BLYP gives Ba3InO (space group Pm-3m) (+1% biaxial strain in the (001) plane) a volume of 36.1 Å³ per atom.

HSEsol gives Rb2SnCd2Te4 (space group #12) (on the lattice of Rb2SnZn2Te4) a calculated smallest direct gap of 1.613 eV.

DFT (LDA) predicts that BeAgAuGeO4 (space group #82) (remark: doubtful: it includes the strain energy of another functional's geometry) has a formation energy of -1.34 eV per atom.

DFT-r2SCAN predicts that Ta3Rh5 (space group #65) (+1.6% biaxial strain in the (001) plane, other dimensions held) has a lowest optical phonon at the zone centre (negative if imaginary) of 97.15 cm⁻¹.

DFT-PBEsol predicts that KSc2FeO6 (space group R-3) (remark: doubtful) has an electron effective mass of 1.37 electron masses.

DFT-PBEsol gives RbIrS2 (space group #166) a hole mass (harmonic mean over directions) of 0.798 m_e, a shear modulus (Hill average) of 44.13 GPa, a Young's modulus (Hill average) of 111.3 GPa, an elastic constant C11 of 181.9 GPa and an elastic constant C12 of 53.13 GPa.

PET-MAD-S 1.6 (machine-learned potential) predicts that SrMgGaGe2 (space group #119) has an elastic constant C44 of 15.43 GPa, a Poisson's ratio (Hill average) of 0.302, a longitudinal speed of sound in a polycrystal of 4.090 km/s, a transverse speed of sound in a polycrystal of 2.177 km/s and an elastic Debye temperature of 256.9 K.

DFT-HSE06 predicts that GaAsS4 (space group #82) (at 1.5 GPa) has a calculated smallest direct gap of 3.229 eV.

PET-MAD-S 1.6 (machine-learned potential) predicts that Ga2InAsSb2 (space group Imm2) has a lowest optical phonon at the zone centre (negative if imaginary) of 50.35 cm⁻¹.

DFT-HSE06 gives KAlSeTe (space group I212121) (+3.6% uniaxial strain along [010]) a volume of 33.2 Å³ per atom.

WC predicts that BeZnGe2As4 (space group #82) has a hole mass (harmonic mean over directions) of 0.119 m_e.

DFT-PBEsol gives ordered Sn0.5Ge0.5S0.5Se0.5 (space group #59) a formation energy of -0.35 eV per atom.

DFT-r2SCAN predicts that Li6Cl2I3Br (space group #1) has a formation energy of -1.73 eV per atom.

r²SCAN+SOC predicts that ordered Y2P0.5As0.5Bi (space group #10) has a density of states within about 0.2 eV of the Fermi level of 0.173 states/eV per atom.

PET-MAD-S 1.6 (machine-learned potential) gives Al5N4Sb (space group R3m) a volume of 13.5 Å³ per atom.

DSH predicts that ordered Mg1.5Cd0.5OS (space group #5) has a calculated smallest direct gap of 3.933 eV.

DFT (LDA) predicts that Ag5Au (space group #47) has a density of states within about 0.2 eV of the Fermi level of 0.242 states/eV per atom.

PET-OMat-S (machine-learned potential) predicts that ScCuAl2 (space group P4/mmm) has a formation energy of -0.35 eV per atom.

optB86b-vdW gives Pb4SSe2Te (space group Pmm2) a formation energy of -0.53 eV per atom.

LDA (VWN) predicts that PdInSb (space group #69) has a density of states within about 0.2 eV of the Fermi level of 0.360 states/eV per atom.

PET-OMat-S (machine-learned potential) predicts that ScTi2B6 (space group #191) has a bulk modulus of 219 GPa.

DFT-r2SCAN gives ScRhPdCu (space group #47) a density of states within about 0.2 eV of the Fermi level of 0.491 states/eV per atom, a mean Fermi velocity of 4.617 10⁵ m/s, a Drude plasma energy (mean over directions) of 4.722 eV and a resistivity times mean free path, ρλ (mean over directions) of 12.25 10⁻¹⁶ Ω m².

MACE-MPA-0 (machine-learned potential) gives tricopper silicide (space group #194) a formation energy of -0.05 eV per atom. In the lab, Cu3Si (phase not stated) shows a formation enthalpy of -13.6 kJ/mol, or -0.0352 eV/atom.

TM predicts that MoCuAl2 (space group #123) has a volume of 13.8 Å³ per atom.

MS-B86bl predicts that CaZr2SO8 (space group Cmmm) has a formation energy of -2.23 eV per atom.

DFT-HSE06 predicts that MgCeSn (space group #139) has a density of states within about 0.2 eV of the Fermi level of 0.326 states/eV per atom, a spin polarisation near the Fermi level of 16.65 % and a largest spin moment on one atom of 1.052 μB. As measured, MgCeSn (Pnma) has an ordered moment of 1.45 μB (for Ce, 2 K, neutron powder diffraction).

DFT-PBEsol gives ZrTaNb2Ge2 (space group P4mm) a density of states within about 0.2 eV of the Fermi level of 0.416 states/eV per atom, an elastic constant C11 of 212.6 GPa, an elastic constant C12 of 214.2 GPa, an elastic constant C13 of 95.58 GPa, an elastic constant C33 of 359.6 GPa and an elastic constant C44 of 54.20 GPa.

DFT-PBEsol predicts that RbVF6 (space group R-3m) has a formation energy of -2.89 eV per atom.

WC predicts that ordered Zr2Sn0.5Ge0.5 (space group #74) has a calculated band gap of 0.00 eV.

TM gives Fe5Ge (space group #65) a magnetic moment of 1.98 μB per atom.

SOGGA gives ordered Hg0.75Cd0.25Se0.5Te0.5 (space group #25) a volume of 31.2 Å³ per atom.

DFT-PBEsol gives MgZn3S4 (space group P-4m2) (on the lattice of CdZn3S4) a calculated band gap of 2.19 eV. Measurements on Zn0.75Mg0.25S (alloy, P63mc) find a band gap of 3.95 eV (film, 300 K, optical transmission).